Simulation summary

the Hubbard-I limit (on PBEsol, with multiplets scaled to measurement) gives Sm₆MoTe₂ (space group P6̄2m) an E(empty 4f) − E_F of 0.73 eV and a lanthanide valence in the Hubbard-I approximation of 3.

the Hubbard-I limit (on PBEsol, with multiplets scaled to measurement) gives SmBiPo (space group P4/nmm) an E(empty 4f) − E_F of 1.00 eV and a lanthanide valence in the Hubbard-I approximation of 3.

the Hubbard-I limit (on PBEsol, with multiplets scaled to measurement) gives La₁₃Sm₃Mg₄Cu₄ (space group R3m) an E(empty 4f) − E_F of 0.41 eV and a lanthanide valence in the Hubbard-I approximation of 3.

the Hubbard-I limit (on PBEsol, with multiplets scaled to measurement) predicts that Sm2Bi (space group I4/mmm) has an E(empty 4f) − E_F of 0.50 eV and a lanthanide valence in the Hubbard-I approximation of 3.

the Hubbard-I limit (on PBEsol, with multiplets scaled to measurement) predicts that LaSmSb (space group I4/mmm) has an E(empty 4f) − E_F of 0.55 eV and a lanthanide valence in the Hubbard-I approximation of 3.

the Hubbard-I limit (on PBEsol, with multiplets scaled to measurement) gives Sm2Lu2BiSb (space group I4mm) an E(empty 4f) − E_F of 0.45 eV and a lanthanide valence in the Hubbard-I approximation of 3.

the Hubbard-I limit (on PBEsol, with multiplets scaled to measurement) predicts that SrSmAl₈ (space group P4/mmm) has an E(empty 4f) − E_F of 0.40 eV and a lanthanide valence in the Hubbard-I approximation of 3.

the Hubbard-I limit (on PBEsol, with multiplets scaled to measurement) predicts that SmTlPb2 (space group P4/mmm) has an E(empty 4f) − E_F of 0.35 eV and a lanthanide valence in the Hubbard-I approximation of 3.

the Hubbard-I limit (on PBEsol, with multiplets scaled to measurement) gives Sm₂Mg₃Zn (space group R3̄m) an E(empty 4f) − E_F of 0.51 eV and a lanthanide valence in the Hubbard-I approximation of 3.

the Hubbard-I limit (on PBEsol, with multiplets scaled to measurement) predicts that Sm₃SnN (space group Pm3̄m) has an E(empty 4f) − E_F of 0.90 eV and a lanthanide valence in the Hubbard-I approximation of 3.

the Hubbard-I limit (on PBEsol, with multiplets scaled to measurement) gives Sm₄Tl₃Si₂ (space group Cmmm) an E(empty 4f) − E_F of 0.80 eV and a lanthanide valence in the Hubbard-I approximation of 3.

the Hubbard-I limit (on PBEsol, with multiplets scaled to measurement) predicts that SmInSn₂ (space group P4/mmm) has an E(empty 4f) − E_F of 0.67 eV and a lanthanide valence in the Hubbard-I approximation of 3.

the Hubbard-I limit (on PBEsol, with multiplets scaled to measurement) gives Sm₃Bi₂ (space group I4/mmm) an E(empty 4f) − E_F of 0.60 eV and a lanthanide valence in the Hubbard-I approximation of 3.